Calculations on HfSiSe in P4/nmm with PBEsol yield a mean atomic volume of 17.6 Å³/atom. Measurements on it find a volume of 18.27 Å³/atom (diffraction).